DFT results

Q: What does HSE06 hybrid DFT give for ordered In0.25Ga0.25Al0.5Sb (P3m1) (-2% biaxial strain in the (0001) plane)?
A: The calculated band gap is 0.70 eV.

Q: What does MACE-MPA-0 (machine-learned potential) give for YScAlN3 (Pm)?
A: The formation energy is -1.46 eV per atom.

Q: What does PBE+D3(BJ) give for NbW2MoSe8 (Imm2) (+2.25% biaxial strain in the (010) plane)?
A: The longest distance from Se to its first shell of neighbours is 2.589 Å and the strain normal to the (010) plane is -0.872 %.

Q: What does r2SCAN meta-GGA give for copper gallium oxide (CuGaO2) (P4mm) (remark: doubtful: it includes the strain energy of another functional's geometry)?
A: The formation energy is -0.84 eV per atom.

Q: What does WC give for CePdAs (P63/mmc)?
A: The density of states within about 0.2 eV of the Fermi level is 2.130 states/eV per atom, the spin polarisation near the Fermi level is 89.90 % and the largest spin moment on one atom is 0.796 μB.

Q: What does DFT (PBEsol) give for SiGe (P63/mmc)?
A: The volume is 18.2 Å³ per atom.

Task: estimate the DFT (PBE) result for Mn2SSe (C222) (+3.38% shear strain between [001] and [100]).
Answer: calculated band gap 1.16 eV

Q: What does DFT (PBEsol) give for NaAu7O4 (C2/m)?
A: The electron effective mass is 2.09 electron masses.

Task: estimate the rev-vdW-DF2 result for CdSnS2 (P4mm).
Answer: formation energy -0.37 eV per atom

Q: What does rVV10 give for a sheet of cupric oxide (CuO)?
A: The calculated band gap is 0.00 eV.

Task: estimate the DFT (PBEsol) result for BeSiN2 (P-6m2).
Answer: density of states within about 0.2 eV of the Fermi level 0.116 states/eV per atom

Q: What does DFT (PBE) give for a sheet of InSbSeTe2?
A: The calculated smallest direct gap is 0.905 eV.

Q: What does DFT (PBEsol) give for B2 nickel monoaluminide (Pm-3m)?
A: The volume is 11.7 Å³ per atom.
Experiment gives it a volume of 11.96 Å³/atom (diffraction).

Q: What does DFT-LDA give for ordered Sn0.25Ge0.25Si0.5O2 (P1) (+0.5% biaxial strain in the (001) plane)?
A: The electron effective mass is 0.55 electron masses.

Task: estimate the DFT-LDA result for strontium gallium tantalate (Sr2GaTaO6) (I4/m).
Answer: calculated smallest direct gap 4.240 eV

Q: What does DFT (PBEsol) give for Ga2CS (P3m1) (remark: doubtful)?
A: The lattice constant a is 3.499 Å, the mean distance to the nearest neighbour is 2.087 Å, the shortest distance from Ga to its first shell of neighbours is 1.973 Å and the longest distance from Ga to its first shell of neighbours is 2.051 Å.

Q: What does SevenNet-0 (machine-learned potential) give for Sr2TiNbO6 (P4/mmm) (remark: without LO-TO splitting)?
A: The highest zone-center phonon is 582 cm⁻¹.

Task: estimate the DFT (PBEsol) result for AgCu5Sn2 (Pm) (-1% biaxial strain in the (010) plane) (remark: doubtful).
Answer: density of states within about 0.2 eV of the Fermi level 0.272 states/eV per atom

Task: estimate the DFT-LDA result for Co3InN (Pm-3m) (spins alternating (111) planes).
Answer: density of states within about 0.4 eV of the Fermi level 1.063 states/eV per atom and largest spin moment on one atom 0.498 μB

Q: What does r2SCAN meta-GGA give for Rb2Au2I5Cl (Cm) (-2% biaxial strain in the (100) plane)?
A: The longest distance from Cl to its first shell of neighbours is 2.347 Å and the strain normal to the (100) plane is 0.987 %.

Task: estimate the CHGNet 0.3.0 (machine-learned potential) result for hexagonal LaBr3 (P63/m) (+1.2% biaxial strain in the (0001) plane).
Answer: volume 32.8 Å³ per atom
As measured, unstrained LaBr3 (P63/m) has a volume of 30.98 Å³/atom (diffraction).

Q: What does r2SCAN meta-GGA give for ordered W0.5Mo0.5Pt (Pm) (+1.5% uniaxial strain along [001])?
A: The lattice constant a is 5.603 Å, the lattice constant b is 4.475 Å, the lattice constant c is 5.691 Å, the density is 18.03 g/cm³, the mean distance to the nearest neighbour is 2.740 Å and the shortest distance from W to its first shell of neighbours is 2.706 Å.

Task: estimate the CHGNet 0.3.0 (machine-learned potential) result for Pb7S6Se (C2/m) (+1% uniaxial strain along [001]).
Answer: energy relative to the unstrained cell 0.112 meV/atom and uniaxial stress, positive in tension 0.161 GPa

Q: What does MACE-MPA-0 (machine-learned potential) give for Fe7Pt8Ni (Cmmm) (-3% biaxial strain in the (001) plane)?
A: The volume is 13.6 Å³ per atom.

Q: What does DFT-LDA give for 2H-tin disulfide (-2.4% biaxial strain in the (0001) plane, other dimensions held)?
A: The energy relative to the unstrained cell is 14.13 meV/atom and the mean in-plane stress, positive in tension is -4.589 GPa.

Task: estimate the PET-OMat-S (machine-learned potential) result for GeBi2Se2Te2 (I-4m2).
Answer: volume 31.6 Å³ per atom

Q: What does HSE06 hybrid DFT give for a sheet of ordered Hf0.75Ti0.25Se2 (+0.5% uniaxial strain in its plane, at right angles to a shortest lattice vector)?
A: The calculated smallest direct gap is 0.952 eV.

Q: What does PBE0@PBE give for a sheet of Mo3S4Te2 (+0.8% uniaxial strain along a shortest lattice vector)?
A: The calculated smallest direct gap is 2.768 eV.

Task: estimate the DFT (PBE) result for FeGa2Te4 (P-42m) (+2% biaxial strain in the (001) plane).
Answer: density of states within about 0.4 eV of the Fermi level 0.389 states/eV per atom, largest spin moment on one atom 3.053 μB, energy relative to the unstrained cell 3.528 meV/atom and mean in-plane stress, positive in tension 0.915 GPa

Q: What does PBE+U give for KAgCrF6 (Imma)?
A: The volume is 15.7 Å³ per atom.

Task: estimate the PBE+U result for Rb3Mn2F9 (P63/mmc).
Answer: largest spin moment on one atom 3.950 μB

Task: estimate the r2SCAN meta-GGA result for C54 titanium disilicide (at 1.5 GPa).
Answer: longest distance from Si to its first shell of neighbours 2.782 Å and change in volume -0.992 %